{"compound": "(110) monoclinic SrV3O8 surface", "space_group": "No. 12", "system": "4.7 Å thick layer", "method": "hybrid DFT (HSE06)", "theoretical band gap [eV]": 2.90}
{"compound": "monoclinic Cs2Cu2Cd2SeS3", "space_group": "No. 8", "method": "hybrid DFT (HSE06)", "theoretical band gap [eV]": 3.00}
{"compound": "(100) orthorhombic FrRb4H5 surface", "space_group": "No. 71", "system": "8.5 Å thick layer", "method": "HISS", "theoretical band gap [eV]": 3.28}
{"compound": "monoclinic Al3In5P2Sb6", "space_group": "No. 6", "method": "DFT-LDA", "theoretical band gap [eV]": 0.00}
{"compound": "(11-20) trigonal Fe5Co surface", "space_group": "No. 164", "system": "4.0 Å thick layer", "method": "HSE12s", "theoretical band gap [eV]": 0.00}
{"compound": "(100) tetragonal Mn2Hg5 surface", "space_group": "No. 127", "system": "4.9 Å thick layer", "method": "hybrid DFT (HSE06)", "theoretical band gap [eV]": 0.00}
{"compound": "orthorhombic In2Ga6As3PSb4", "space_group": "No. 42", "method": "DFT-LDA", "theoretical band gap [eV]": 0.00}
{"compound": "(10-10) hexagonal Mn3Ga surface", "space_group": "No. 194", "system": "13.2 Å thick layer", "method": "hybrid DFT (HSE06)", "remark": "not the ground state", "theoretical band gap [eV]": 0.00, "experiment": "bulk Mn3Ga (tetragonal DO22, I4/mmm): band gap 0 eV (a metal, no gap)"}
{"compound": "Sc2SiS", "system": "film with its surfaces parallel to the (11-20) planes, approximately 7 Å thick, {110} in cubic notation, with indium replacing the outermost scandium", "method": "mTASK", "theoretical band gap [eV]": 0.00}
{"compound": "(10-10) rhombohedral RhCu5 surface", "space_group": "No. 155", "system": "5.1 Å thick layer", "method": "hybrid DFT (HSE06)", "theoretical band gap [eV]": 0.00}
{"compound": "MgNiSi", "space_group": "Pnma", "method": "HSEsol", "theoretical band gap [eV]": 0.00}
{"compound": "AuPO4", "space_group": "I-4", "method": "rSCAN", "theoretical band gap [eV]": 1.91}
{"compound": "La2ScGe2", "space_group": "P4/mbm", "system": "(100) surface, 7.5 Å film", "method": "DFT (PBEsol)", "theoretical band gap [eV]": 0.00}
{"compound": "monoclinic Pb3GeSi4C4Sn4", "space_group": "No. 5", "method": "DFT (PBEsol)", "remark": "doubtful: it relaxed to a cell whose proportions differ from the given one's by over 8%", "theoretical band gap [eV]": 0.00}
{"compound": "VCo3Ga2", "space_group": "P4/mmm", "system": "(110) surface, 3.8 Å film", "method": "AM05", "theoretical band gap [eV]": 0.00}
{"compound": "monoclinic PdNb2S6", "space_group": "No. 12", "system": "freestanding sheet, 1 ML", "method": "optB88-vdW", "theoretical band gap [eV]": 0.00}
{"compound": "(100) tetragonal K3OBr surface", "space_group": "No. 127", "system": "10.9 Å thick layer", "method": "hybrid DFT (HSE06)", "theoretical band gap [eV]": 1.55}
{"compound": "Zn2In3", "system": "film with its surfaces parallel to the (100) planes, thickness ≈ 11 Å", "method": "DFT (PBEsol)", "theoretical band gap [eV]": 0.00}
{"compound": "CaGa2As2O7", "space_group": "R32", "method": "DFT (PBEsol)", "theoretical band gap [eV]": 3.80}
{"compound": "(110) monoclinic Ba3LaS4 surface", "space_group": "No. 13", "system": "11.1 Å thick layer", "method": "hybrid DFT (HSE06)", "theoretical band gap [eV]": 0.00}
{"compound": "monoclinic NbFeS5", "space_group": "No. 11", "system": "freestanding sheet, 2-layer", "method": "hybrid DFT (HSE06)", "theoretical band gap [eV]": 0.00}
{"compound": "(010) monoclinic Ag2GeTe3 surface", "space_group": "No. 9", "system": "13.3 Å thick layer", "method": "mBEEF", "theoretical band gap [eV]": 0.45, "experiment": "bulk Ag2GeTe3 (phase not stated): band gap 0.25 eV (thermal gap, transport)"}
{"compound": "(001) cubic CoAl surface", "space_group": "No. 198", "system": "6.8 Å thick layer", "method": "DFT (PBEsol)", "theoretical band gap [eV]": 0.00, "experiment": "bulk CoAl (Pm-3m): band gap 0 eV (metallic, no gap)"}
{"compound": "(010) orthorhombic CdHg2Zn2Se5 surface", "space_group": "No. 44", "system": "8.3 Å thick layer", "method": "HISS", "theoretical band gap [eV]": 2.00}
{"compound": "(10-10) hexagonal Ca2Zn3Al surface", "space_group": "No. 194", "system": "14.5 Å thick layer", "method": "DFT (r2SCAN)", "theoretical band gap [eV]": 0.00}
{"compound": "monoclinic InGa3P3Sb", "space_group": "No. 8", "method": "hybrid DFT (HSE06)", "theoretical band gap [eV]": 0.24}
{"compound": "(100) tetragonal MoRu4Al3 surface", "space_group": "No. 139", "system": "4.2 Å thick layer", "method": "hybrid DFT (HSE06)", "theoretical band gap [eV]": 0.00}
{"compound": "trigonal Sn3Sb2Se6", "space_group": "No. 162", "method": "DFT (PBEsol)", "theoretical band gap [eV]": 0.00}
{"compound": "Zr2TiGaC", "space_group": "Cmcm", "method": "hybrid DFT (HSE06)", "theoretical band gap [eV]": 0.00}
{"compound": "(001) tetragonal Co8Ga surface", "space_group": "No. 139", "system": "5.2 Å thick layer", "method": "hybrid DFT (HSE06)", "theoretical band gap [eV]": 0.00}
{"compound": "(100) tetragonal CaZn2GaSi surface", "space_group": "No. 119", "system": "8.0 Å thick layer", "method": "DFT (PBEsol)", "theoretical band gap [eV]": 0.00}
{"compound": "(101) tetragonal PtTe surface", "space_group": "No. 131", "system": "10.2 Å thick layer", "method": "HISS", "theoretical band gap [eV]": 0.80, "experiment": "bulk PtTe (R-3m): band gap 0 eV (a metal, no gap)"}